{"compound": "ordered CsTa0.4Nb0.6O2F2", "space_group": "Cm", "method": "r²SCAN", "E_form [eV atom⁻¹]": -3.17}
{"compound": "WP", "space_group": "I41md", "system": "spin-orbit: if heavy", "method": "Ziman's formula (on r2SCAN's electron-phonon coupling, with PBEsol's spin-orbit correction)", "(1/ρ)(dρ/dT) of the phonon-limited resistivity at 300 K in r2SCAN with any SOC correction [% per K]": 0.381}
{"compound": "Mg3LaSb5Se6S6", "space_group": "Cm", "system": "(11-1) slab", "method": "r²SCAN", "surface energy γ [J/m²]": 0.26}
{"compound": "C15b Laves phase SnCu4Mg", "method": "r²SCAN", "ω_p,mid/ω_p,max (principal values)": 1, "planar-surface α_s [%]": 33, "visible light transmittance of a film 10 nm thick [%]": 14, "plasmonic quality factor −ε_1/ε_2 at 800 nm": 0.00, "800 nm reflectivity [%]": 71, "reflectivity difference ΔR between polarisations at λ = 800 nm [points]": 0}
{"compound": "PdRb6Ge4Cl24", "space_group": "C2/m", "system": "(001) slab", "method": "r²SCAN", "surface energy γ [J/m²]": 0.02}
{"compound": "PdAsSe", "space_group": "Pbcn", "method": "Meep, on r2SCAN+rVV10 with the gap of HSE06", "wire-grid polarizer extinction ratio at 365 nm [dB]": 39.0, "wire-grid polarizer transmittance at 365 nm [%]": 62}
{"compound": "MnMgNa2F6", "space_group": "P21/c", "system": "(110) slab", "method": "r2SCAN+U", "surface energy γ [J/m²]": 0.62}
{"compound": "Cr2V2SiB6", "space_group": "Cmmm", "method": "LDA", "spin-fluctuation repulsion μ_s": 0.27}
{"compound": "AuAlO2", "space_group": "R-3m", "method": "r²SCAN", "average volume per atom [Å^3/atom]": 11.1}
{"compound": "cubic Mo2HfO8", "space_group": "P213", "method": "r²SCAN", "average volume per atom [Å^3/atom]": 17.4}
{"compound": "BiSb3Te6", "space_group": "R3m", "method": "HSE06", "calculated smallest direct band-gap energy E_g,dir [eV]": 0.54, "measured": "BiSb3Te6 (alloy, R-3m): band gap 0.17 eV (FTIR absorption edge)"}
{"compound": "graftonite-type Fe3P2O8", "method": "r2SCAN+U", "E_form [eV atom⁻¹]": -2.14}